Computed values

Q: What does LDA give for Pd6SiGe2 (P3) (+2.4% biaxial strain in the (0001) plane)?
A: The theoretical E_gap is 0.00 eV.

Task: estimate the LDA result for ZrPtS₄ (P2/m, #10).
Answer: theoretical E_gap 0.46 eV

Q: What does PBE0 give for YScSi₂O₇ (C2, #5) ((010) biaxial strain, ε∥ = +3%, ε⊥ = 0)?
A: The theoretical E_gap is 7.16 eV.

Task: estimate the LDA result for ZrNbFe₂ (Amm2, #38).
Answer: theoretical E_gap 0.00 eV

Q: What does r2SCAN give for Ta₂NbWO₈ (Imm2, #44) ((001)-plane biaxial strain: +0.8%)?
A: The theoretical E_gap is 0.00 eV.

Task: estimate the PBE+U result for cobalt niobate (P4₂/mnm, #136).
Answer: theoretical E_gap 1.90 eV

Q: What does PBEsol give for InGa3O6 (R3) (+1.5% uniaxial strain along [0001])?
A: The theoretical E_gap is 2.10 eV.
In experiments on In0.5Ga1.5O3 (alloy, monoclinic beta-Ga2O3 type (dominant), C2/m), the band gap is 4.55 eV (film).

Q: What does HSE06@PBE give for alumina (C2/m, #12) (keeping the Ga₂O₃ lattice)?
A: The theoretical E_gap is 5.48 eV.
Experimentally, unstrained Al2O3 (θ, C2/m) has a band gap of 7.4 eV.

Task: estimate the PBE0@PBE result for Bi2O3 (P-3m1) (at 3 GPa).
Answer: theoretical E_gap 2.69 eV
In experiments on Bi2O3 (phase not stated), the band gap is 2.8 eV (n-type electrode).

Task: estimate the LDA result for WMoCuAl₅ (P4/mmm, #123) ((001)-plane biaxial strain: +1.6%).
Answer: theoretical E_gap 0.00 eV

Q: What does PBEsol give for Ga₂AlInAsP₃ (Cm, #8)?
A: The theoretical E_gap is 1.22 eV.

Q: What does HSE06 give for SnPbO₂ (P4mm, #99) ((001)-plane biaxial strain: -1.5%)?
A: The theoretical E_gap is 0.90 eV.

Task: estimate the HSE06@PBE result for ideal beta-cristobalite GeO2 (Fd-3m) (+2% biaxial strain in the (110) plane, other dimensions held).
Answer: theoretical E_gap 3.74 eV
As measured, unstrained GeO2 (rutile, P42/mnm) has a band gap of 4.68 eV.

Q: What does HSE06@PBE give for Al5BN6 (R3) (+1.2% uniaxial strain along [0001])?
A: The theoretical E_gap is 5.76 eV.

Q: What does HSE06 give for macedonite (lead titanate)?
A: The theoretical E_gap is 2.90 eV.

Q: What does HSE06@PBE give for Ge5SiN8 (I-4) (+2.25% shear strain between [100] and [001])?
A: The theoretical E_gap is 3.30 eV.